Simulation summary

1. Si: PBEsol volume 20 Å³ per atom; vs experiment: volume 20.02 Å³/atom (300 K, diffraction)
2. wurtzite CdS (No. 186): Stillinger-Weber (force field) volume 25 Å³ per atom; vs experiment: volume 25.12 Å³/atom (diffraction)
3. RuPtGeSi (P21): PBE volume 14 Å³ per atom
4. Fe2HfO4 (No. 227): MACE-MPA-0 (machine-learned potential) volume 13 Å³ per atom
5. Hf3C2N (No. 12): PET-MAD-S 1.6 (machine-learned potential) volume 12 Å³ per atom
6. GeCSi10 (No. 8): PET-OMat-S (machine-learned potential) volume 19 Å³ per atom
7. BaAg2S2 (No. 164): PET-OMat-S+D3(BJ) (machine-learned potential) volume 23 Å³ per atom; vs experiment: volume 23.97 Å³/atom (diffraction)
8. ordered ZnS0.6Se0.4 (No. 160): PET-MAD-S 1.6 (machine-learned potential) volume 21 Å³ per atom
9. Pb3CdTe4 (No. 12): PET-OMat-S (machine-learned potential) volume 34 Å³ per atom
10. orthorhombic PtGe: PBEsol volume 16 Å³ per atom; vs experiment: volume 16.14 Å³/atom (diffraction)
11. Sb2PS2 (No. 12): PBEsol volume 22 Å³ per atom
12. ScInAl2N4 (No. 10): SevenNet-0 (machine-learned potential) volume 10 Å³ per atom
13. NaBeAs (P63/mmc): PET-OMAD-S (machine-learned potential) volume 19 Å³ per atom; vs experiment: volume 18.85 Å³/atom (diffraction)
14. rock salt YN (No. 225): PET-OMAD-S+D3(BJ) (machine-learned potential) volume 14 Å³ per atom; vs experiment: volume 14.50 Å³/atom (diffraction)
15. MoW2O9 (Cmmm): MACE-MPA-0 (machine-learned potential) volume 16 Å³ per atom
16. AgCuS (Cmcm): PBEsol volume 18 Å³ per atom; vs experiment: volume 18.00 Å³/atom (diffraction)
17. Zr2Si2SeS (No. 99): PBEsol volume 17 Å³ per atom
18. θ-Al2O3 (No. 12): PBE volume 10 Å³ per atom; vs experiment: volume 9.37 Å³/atom (diffraction)
19. Ga2NAs (No. 115): SevenNet-0 (machine-learned potential) volume 17 Å³ per atom
20. CoCuAl3 (No. 156): EAM (force field) volume 16 Å³ per atom
21. ScHfSi (No. 194): PBEsol volume 18 Å³ per atom
22. ZrVC2 (R-3m): PBEsol volume 11 Å³ per atom
23. TiNbSi4 (Amm2): MACE-MPA-0 (machine-learned potential) volume 15 Å³ per atom
24. GaBNP (P-6m2): r2SCAN+rVV10 volume 15 Å³ per atom
25. ScIn2AlO6 (No. 8): LDA volume 11 Å³ per atom
26. TaVMo8Ge3Si3 (No. 5): r2SCAN volume 15 Å³ per atom
27. zinc blende AlP: PBEsol volume 20 Å³ per atom
28. MnSb2F12 (P-1): rVV10 volume 14 Å³ per atom; vs experiment: volume 14.37 Å³/atom (diffraction)
29. wurtzite InAs (P63mc): r2SCAN volume 28 Å³ per atom; vs experiment: InAs (F-43m): volume 27.79 Å³/atom (diffraction)
30. Nb2CrMnP2 (No. 31): MACE-MPA-0 (machine-learned potential) volume 13 Å³ per atom
31. CoNi2Al3 (P-3m1): PET-MAD-S 1.6 (machine-learned potential) volume 12 Å³ per atom
32. Sr4AlIn3Sn4 (No. 156): r2SCAN volume 31 Å³ per atom